LaAu2Si2 (space group I4/mmm), Pt substituting for Au, 1 in 10 / WC / DOS within ~0.4 eV of E_F 0.303 states/eV per atom
hexagonal AlInZr4N2 (space group P-6m2, No. 187), under -2% of biaxial strain in the (0001) plane / PBEsol / lattice constant a 3.181 angstrom / unit-cell parameter c 14.78 angstrom
monoclinic MoNbSe4 (space group Cm, No. 8), neutral Nb on the Mo site, 36-atom cell, from the pure elements / MACE-MPA-0 (machine-learned potential) (remark: doubtful: it includes the strain energy of another functional's geometry) / formation energy -0.63 eV
tetragonal Pb3Se2Te (space group I4/mmm, No. 139), (110) surface, 9.3 Å film / PBE0@PBE / theoretical smallest direct gap 1.663 eV
tetragonal AuScGe (space group P4/nmm, No. 129), (100) surface, 7.1 Å film / PBE / theoretical band gap E_g 0.00 eV
trigonal SnSi2CGe2 (space group P3m1, No. 156), substitutional Ga impurity at the Sn site (4-fold site), 16.7% Ga / LDA (remark: doubtful) / total spin magnetic moment of the cell 0.001 μ_B / max. atomic spin moment m_s 0.000 μ_B
trigonal Ga2NiS4 (space group P-3m1, No. 164) / PBE+D3(BJ) (remark: not the ground state) / max. atomic spin moment m_s 1.276 μ_B
zincblende GaAs (space group F-43m, No. 216), (110) surface, 16.1 Å film / PBE+D3(BJ) / valence band maximum below the vacuum level 4.87 eV [expt.: ionisation energy = 5.5 eV (zinc blende, single crystal, (110) face, cleaved in UHV)]
tetragonal TiSrO3 (space group I4/mcm, No. 140), (100) surface, 11.0 Å film / LDA / valence band maximum below the vacuum level 6.62 eV [expt.: TiSrO3 (cubic perovskite, Pm-3m): ionisation energy = 7.5 eV ((001) face, photoelectron spectroscopy)]
Li3AsO4 (space group Pmn21), neutral Li interstitial, 32-atom cell, from the pure elements / MACE-MPA-0+D3(BJ) (machine-learned potential) / formation energy -1.04 eV
hexagonal CrSi2 / LDA / theoretical largest eigenvalue gap in the neighborhood of the Fermi level 0.306 eV / theoretical E_gap (HOMO-LUMO) 0.306 eV [expt.: band gap = 0.35 eV (C40 hexagonal, indirect)]
rhombohedral ZnS (space group R3m, No. 160), substitutional Cl impurity at the S site (site 1 of 3), 1 in 12 / revPBE / theoretical largest eigenvalue gap in the neighborhood of the Fermi level 2.372 eV / theoretical E_gap (HOMO-LUMO) 0.000 eV [expt.: undoped ZnS (phase not stated): band gap = 3.54 eV (300 K, direct)]